Simulation summary

When Ag3SeTaTe3 (No. 160) is calculated with DFT (LDA) (remark: doubtful: it includes the strain energy of another functional's geometry), the formation energy from the elements is -0.11 eV per atom.
We ran GAM on AlBiGaN (No. 31) and found that its calculated VBM–CBM gap is 0.00 eV.
We ran rVV10 on C10H4Br2N4S4 (No. 14) (at 1 GPa) (remark: without LO-TO splitting) and found that its highest optical phonon frequency at Γ is 3157 1/cm.
When CdHg4Se2Te3 (No. 12) is calculated with DFT-r2SCAN, the calculated VBM–CBM gap is 0.00 eV.
We ran PET-OMAD-S (machine-learned potential) on Ge4Hf4MoTaZr2 (No. 107) and found that its bulk modulus B0 is 132 GPa.
We ran PET-OMAD-S (machine-learned potential) on B6Nb5 (No. 65) (-1.6% biaxial strain in the (100) plane) and found that its ΔE vs. the undeformed cell is 9.060 meV/atom and its mean biaxial stress (tension positive) is -8.943 GPa.
When NbSn2S5Se (P3m1) (-1.5% uniaxial strain along [11-20]) is calculated with DFT-HSE06, the DOS near EF (about ±0.2 eV) is 0.190 states/eV per atom.
We ran EAM (force field) on Ag3Au2 (No. 71) (remark: without LO-TO splitting) and found that its highest optical phonon frequency at Γ is 158 1/cm.
We ran AM05 on AgCaSi2Zn (No. 5) (remark: doubtful: it includes the strain energy of another functional's geometry) and found that its total energy with respect to the I-4m2-ordered phase is -0.068 meV/atom.
We ran DFT-HSE06 on Cu2HfTe3 (C2/m) (-3.6% uniaxial strain along [100], other dimensions held) and found that its calculated Eg (direct) is 0.918 eV, its ΔE vs. the undeformed cell is 10.50 meV/atom and its uniaxial normal stress (compression negative) is -3.568 GPa.
We ran Stillinger-Weber (force field) on Zn5Se4Te (P3m1) and found that its c44 is 24.47 GPa, its Voigt-Reuss-Hill Poisson ratio ν_VRH is 0.315, its longitudinal wave speed cL in a polycrystal is 4.675 km/s, its polycrystalline transverse sound velocity is 2.430 km/s and its elastic-constant Debye temperature TD is 280.6 K.
When As2In4NSb (No. 160) is calculated with DFT-HSE06, the DOS near EF (about ±0.2 eV) is 0.093 states/eV per atom.
We ran SOGGA on Co5GaAl4 (P4/mmm) and found that its DOS near EF (about ±0.2 eV) is 0.496 states/eV per atom.
When UAu2 (Cmmm) (+1% biaxial strain in the (001) plane) is calculated with DFT (LDA), the calculated VBM–CBM gap is 0.00 eV.
We ran r2SCAN+D3(BJ) on GaIn3SSe2Te (No. 10) (+0.75% shear strain between [100] and [010]) and found that its ΔE vs. the undeformed cell is 0.125 meV/atom and its tangential stress is 0.186 GPa.
When La2NiO6Zn (No. 148) is calculated with DFT-HSE06, the calculated Eg (direct) is 2.581 eV.
When AlPbPd2 (No. 14) is calculated with DFT-HSE06, the DOS near EF (about ±0.4 eV) is 0.280 states/eV per atom.
We ran PET-OMat-S+D3(BJ) (machine-learned potential) on Ba2CaS4Sr (No. 2) and found that its volume is 28.7 A^3/atom.
When LaN2OTa (No. 69) (+1.5% biaxial strain in the (100) plane) is calculated with DFT-HSE06, the calculated Eg (direct) is 1.635 eV, the ΔE vs. the undeformed cell is 9.125 meV/atom and the mean biaxial stress (tension positive) is 7.580 GPa. As measured, unstrained LaN2OTa (alloy, Imma) has a band gap of 2.0 eV (optical measurement).
When CoGaLuO4 (No. 8) (at 12 GPa) is calculated with DFT-HSE06, the volume is 11.3 A^3/atom.
When AsC2V4Zn (No. 187) (+1.5% uniaxial strain along [11-20], other dimensions held) is calculated with r2SCAN+D3(BJ)-ATM, the DOS near EF (about ±0.2 eV) is 0.519 states/eV per atom, the ΔE vs. the undeformed cell is 2.845 meV/atom and the uniaxial normal stress (compression negative) is 4.959 GPa.
We ran r2SCAN+D3(BJ) on C2H6Cl2SO (No. 4) (at 4 GPa) and found that its calculated VBM–CBM gap is 2.77 eV.
We ran MACE-MPA-0 (machine-learned potential) on CdHfO3 (cadmium hafnate) (No. 140) and found that its volume is 13.0 A^3/atom.
When ordered Cd0.4Zn0.6Se (No. 119) (+1.2% biaxial strain in the (001) plane) is calculated with DFT-HSE06, the conduction-band effective mass is 0.12 m_e.
We ran PET-OMat-S (machine-learned potential) on HgPb3Te4 (No. 1) (P1 order with 46% unlike pairs) and found that its volume is 35.6 A^3/atom.
When potarite (PdHg) (P4/mmm) (+3% shear strain between [100] and [001]) is calculated with DFT-r2SCAN (remark: without LO-TO splitting), the highest optical phonon frequency at Γ is 159 1/cm.
We ran DFT-PBEsol on CGaHf2 (No. 160) (at 4 GPa) and found that its average vF is 5.804 10⁵ m/s.
When SrCa2Sc4O9 (R32) is calculated with evGW0@r2SCAN, the calculated Eg (direct) is 6.230 eV.
We ran GAM on La2NiGaO6 (C2/m) (spins alternating (001) planes) and found that its magnetization M is 0.00 μB/atom.
We ran PBEsol+DMFT on FePdPt4Sb (No. 123) and found that its maximum PM-phase persistent d-shell moment is 2.988 μB and its highest instantaneous on-site magnetic moment of the d electrons is 3.105 μB.
When Bi2GaIn2P (No. 119) is calculated with DFT-r2SCAN, the DOS near EF (about ±0.2 eV) is 0.041 states/eV per atom, the polycrystalline shear modulus in the Voigt-Reuss-Hill approximation is 23.33 GPa, the Young's modulus (Voigt–Reuss–Hill average) is 59.99 GPa, the c11 is 83.06 GPa, the c12 is 21.07 GPa and the c13 is 35.73 GPa.
We ran MACE-MPA-0 (machine-learned potential) on Cu3AsSe4 (P-43m) and found that its formation energy from the elements is -0.15 eV per atom. In experiments on Cu3AsSe4 (I-42m), the formation enthalpy is -146.3 kJ/mol, or -0.1895 eV/atom (powder, 298 K, EMF).